Computed values

BaCaTi2O6 (No. 25), +4.5% uniaxial deformation along [010], cell otherwise fixed / rigid-ion Morse (force field) (remark: doubtful) / energy relative to the unstrained cell 15.89 meV/atom / uniaxial stress, positive in tension 8.620 GPa
Mg3ZnO4 (No. 65) / PET-OMAD-S+D3(BJ) (machine-learned potential) / volume 9.2 Å³ per atom
InGaAl4P6 (C222), -1.5% uniaxial strain along [010] / SevenNet-l3i5 (machine-learned potential) / volume 21.6 Å³ per atom
rock-salt KBr (Fm-3m), at 3 GPa / DFT (PBE) / mean electron mass 0.36 electron masses [experiment: KBr (Fm-3m) at ambient pressure: electron mass = 0.7 m_e (polaron mass, cyclotron resonance)]
rock-salt lanthanum phosphide (No. 225) / MACE-MPA-0 (machine-learned potential) / longitudinal speed of sound in a polycrystal 5.090 km/s / transverse speed of sound in a polycrystal 3.051 km/s / elastic Debye temperature 331.8 K
SnSSe (No. 186) / PBE+D3(BJ) / volume 22.9 Å³ per atom
GeSiO4 (I-4m2) / DFT (PBEsol) / density 4.758 g/cm³ / mean distance to the nearest neighbour 1.797 Å / lattice constant a 3.604 Å / lattice constant c 8.852 Å / mean distance from the Ge site to its 6 nearest neighbours 1.873 Å
ReMoS2Se2 (No. 156) / DFT (PBEsol) (remark: doubtful: it includes the strain energy of another functional's geometry) / energy of formation -0.61 eV per atom
Sc4YN5 (No. 166) / r2SCAN meta-GGA / hole mass (harmonic mean over directions) 0.353 m_e
hcp iridium / vdW-DF / bulk modulus 299 GPa [experiment: Ir (fcc, Fm-3m): bulk modulus = 341 GPa (powder, 300 K, XRD in diamond-anvil cell)]
Mg2CdZn2O5 (R3m) / r2SCAN meta-GGA / mean electron mass 0.27 electron masses
antiperovskite Na3OI / r2SCAN meta-GGA / mean electron mass 0.30 electron masses
In3BN4 (No. 6) / mBJ / hole mass (harmonic mean over directions) 0.361 m_e
HfZrSiTa (No. 6) / rev-vdW-DF2 / energy of formation -0.27 eV per atom
HfZrPt6B (No. 99) / DFT-LDA (remark: doubtful: it includes the strain energy of another functional's geometry) / energy of formation -0.85 eV per atom
CoAuCu2Sn4 (No. 156) / r2SCAN meta-GGA / volume 19.0 Å³ per atom
magnesium chloride (MgCl2) (No. 58) / vdW-DF-C09 / calculated smallest direct gap 4.861 eV [experiment: MgCl2 (R-3m): band gap = 9.2 eV]
MgCu3 (No. 65), cell parameters taken from MgAg3 / LAK / density of states within about 0.2 eV of the Fermi level 0.324 states/eV per atom / mean Fermi velocity 9.715 10⁵ m/s
α-AlF3 (R-3c), on the lattice of GaF3 / r2SCAN meta-GGA (remark: doubtful: two programs disagree under PBEsol) / hole mass (harmonic mean over directions) 3.339 m_e
NaMnAs (No. 129), (110) biaxial strain, ε∥ = +2.4%, ε⊥ = 0 / TASK / net moment 0.00 μB per atom
Hf2ZrCN2 (I4/mmm), -2.4% biaxial strain in the (001) plane, other dimensions held / WC / density of states within about 0.2 eV of the Fermi level 0.231 states/eV per atom
TiTaO4 (No. 115) / DFT (PBEsol) / density of states within about 0.2 eV of the Fermi level 0.734 states/eV per atom / spin polarisation near the Fermi level 85.15 % / largest spin moment on one atom 0.688 μB
TaNbCo3Cu3 (P-6m2) / r2SCAN meta-GGA / lattice constant a 5.208 Å / lattice constant c 4.202 Å / density 10.79 g/cm³ / mean distance to the nearest neighbour 2.520 Å / shortest distance from Co to its first shell of neighbours 2.517 Å / longest distance from Co to its first shell of neighbours 2.691 Å
HfSnS4 (No. 65), under 1 GPa pressure / DFT (PBE) / density of states within about 0.2 eV of the Fermi level 0.071 states/eV per atom
ZrTaNbSi6 (No. 3) / PET-OMAD-S (machine-learned potential) / lowest optical phonon at the zone centre (negative if imaginary) 117.6 cm⁻¹
thenardite (sodium sulfate) (No. 70) / PBE+D3(BJ) / density 2.686 g/cm³ / mean distance to the nearest neighbour 1.731 Å / lattice constant a 5.856 Å / lattice constant b 9.745 Å / lattice constant c 12.31 Å / mean distance from the Na site to its 2 nearest neighbours 2.327 Å [experiment: density = 2.67 g/cm³ (thenardite), a = 5.868, b = 9.829, c = 12.302 Å (diffraction, on the paper's own axes)]
Ag2CuAl (P-6m2), at 4 GPa / PET-MAD-S 1.6 (machine-learned potential) / volume 14.8 Å³ per atom
c-boron nitride, under uniaxial strain of -3% in the [111] direction / DFT (PBEsol) / energy relative to the unstrained cell 17.96 meV/atom / uniaxial stress, positive in tension -32.05 GPa
lead zirconate (PbZrO3) (No. 99), (001) biaxial strain, ε∥ = -2.25%, ε⊥ = 0 / DFT (PBE) / energy relative to the unstrained cell 15.47 meV/atom / mean in-plane stress, positive in tension -7.331 GPa
Sc2GaAlN4 (No. 8) / PET-OMat-S (machine-learned potential) / shear modulus (Hill average) 121.3 GPa / Young's modulus (Hill average) 302.4 GPa / Poisson's ratio (Hill average) 0.246 / longitudinal speed of sound in a polycrystal 8.632 km/s / transverse speed of sound in a polycrystal 5.010 km/s / elastic Debye temperature 757.8 K
MoHfCN (No. 119) / r2SCAN meta-GGA / density of states within about 0.2 eV of the Fermi level 0.446 states/eV per atom
Ba2Sb2O5 (P21/c), +2% biaxial strain in the (001) plane / r2SCAN meta-GGA / lattice constant a 7.354 Å / lattice constant b 7.728 Å / lattice constant c 5.847 Å / density 6.007 g/cm³ / mean distance to the nearest neighbour 2.147 Å / shortest distance from Sb to its first shell of neighbours 1.966 Å